formula  symmetry  case  functional  remark  result  experiment
monoclinic KVO2  C2/m  on the lattice of KCrO2  GGA-PBEsol  -  calculated band gap 0.00 eV  -
rhombohedral KHfS2  R-3m  -  GGA-PBEsol  -  single-crystal elastic constant C13 38.91 GPa; single-crystal elastic constant C33 111.0 GPa; single-crystal elastic constant C44 43.73 GPa; Poisson's ratio (Hill) 0.241; polycrystalline longitudinal sound velocity 4.640 km/s; isotropic aggregate VS 2.712 km/s  -
FeCoPd2  Pmmm  -  EAM (force field)  -  lowest zone-center optical phonon frequency (negative if imaginary) 93.14 cm⁻¹  -
Ca5Pb4Al  P4/mmm  at 2 GPa  LDA  -  volume per atom 25.6 A^3/atom  -
rhombohedral Y6WO12  R-3  at 4 GPa  GGA-PBEsol  -  volume per atom 13.0 A^3/atom  Y6WO12 (R-3) at ambient pressure: volume 13.48 Å³/atom (diffraction)
orthorhombic barium titanium oxide (BaTiO3)  Amm2  +3% shear strain between [010] and [100]  GGA-PBEsol  -  E_strained − E_unstrained 4.294 meV atom⁻¹; shear stress component 3.615 GPa  -
rhombohedral Ba2CoAl  R3m  -  GGA-PBEsol  -  density 4.460 g/cc; mean distance to the closest neighbouring atom 2.873 Å; lattice parameter a 4.241 Å; average distance from the Co site to its 3 nearest neighbors 2.449 Å  -
monoclinic MgMn2Hg2Te5  Cm  on the lattice of MgCd2Hg2Te5  GGA-PBEsol  -  magnetic moment per atom 1.00 μ_B/atom  -
Ca2Au3As4  P4mm  -  LDA  -  mean density of states in a window of roughly ±0.2 eV centred on EF 0.435 states/eV per atom  -
triclinic Co2Cu2Ni  P-1  P-1 order with 61% unlike pairs  GGA-PBEsol  -  mean density of states in a window of roughly ±0.4 eV centred on EF 1.028 states/eV per atom; spin polarisation in the vicinity of the Fermi level -64.50 %; polycrystalline shear modulus in the Voigt-Reuss-Hill approximation 89.15 GPa; isotropic Young's modulus in the Voigt–Reuss–Hill (VRH) scheme 233.6 GPa; highest zone-center phonon frequency of the computed cell 295.3 cm⁻¹; maximum site-projected spin moment 1.637 Bohr magnetons  -
tetragonal CoPtNi2Al4  P4mm  -  PBEsol+SOC  -  mean density of states in a window of roughly ±0.2 eV centred on EF 0.430 states/eV per atom; maximum site-projected spin moment 0.424 Bohr magnetons; maximum on-site orbital magnetic moment (absolute value) 0.016 Bohr magnetons  -
tetragonal CrPt4  I4/m  -  LDA  not the ground state  mean density of states in a window of roughly ±0.2 eV centred on EF 1.567 states/eV per atom; spin polarisation in the vicinity of the Fermi level 24.20 %; maximum site-projected spin moment 2.300 Bohr magnetons  -
orthorhombic Ti3Bi2Sb  Cmcm  -  HSE12s  -  calculated band gap 0.00 eV  -
tetragonal TaCo4Al3  P4/mmm  -  r²SCAN  -  ΔHf -0.43 eV/atom  -
CoAgAl2  Fm-3m  -  PET-OMat-S (machine-learned potential)  -  lowest zone-center optical phonon frequency (negative if imaginary) 123.3 cm⁻¹  -
Ir3Co4Rh  P4mm  -  r²SCAN  -  magnetic moment per atom 1.14 μ_B/atom  -